Crystal  Space group  Case  expt.  Theory  Remark  Result
kesterite Cu2ZnSnS4  -  ε_biax = +1.2% in the (001) plane  unstrained Cu2ZnSnS4 (I-4): volume 20.02 Å³/atom (293 K, diffraction)  vdW-DF3-opt1  -  mean atomic volume 19.8 Å³ per atom
rhombohedral Li2Cd2PAs  R3m  -  -  HSE06  -  calculated min. direct gap 1.019 eV
hexagonal TiPdGe  P-62m  ε_biax = +3.6% in the (0001) plane  unstrained TiPdGe (P-62m): volume 15.52 Å³/atom (293 K, diffraction)  PBEsol  -  mean atomic volume 15.5 Å³ per atom
trigonal SnPtS3Te  P3m1  -  -  r2SCAN+rVV10  -  density of states within about 0.2 eV of the Fermi energy 0.238 states/eV per atom
orthorhombic Hf2CuAl  Pmmm  -  -  PBEsol  -  density of states within about 0.2 eV of the Fermi energy 0.780 states/eV per atom; mean Fermi speed 3.854 10⁵ m/s; VRH shear modulus G 49.39 GPa; Hill-averaged Young's modulus 130.8 GPa; Drude ħω_p (rms average over x, y and z) 4.825 eV; orientation-averaged ρλ product 10.03 10⁻¹⁶ Ω m²
trigonal Th2NBiO  P3m1  -  -  HSE06  doubtful: it includes the strain energy of another functional's geometry  heat of formation -2.10 eV per atom
tetragonal YHfGa6  P4/mmm  -  -  PET-OMat-S (machine-learned potential)  -  VRH shear modulus G 33.07 GPa; Hill-averaged Young's modulus 85.64 GPa; stiffness matrix element C11 122.7 GPa; stiffness matrix element C12 48.11 GPa; stiffness matrix element C13 43.31 GPa; stiffness matrix element C33 112.2 GPa
orthorhombic TiNbCN  Pmm2  -  -  r²SCAN  -  heat of formation -0.82 eV per atom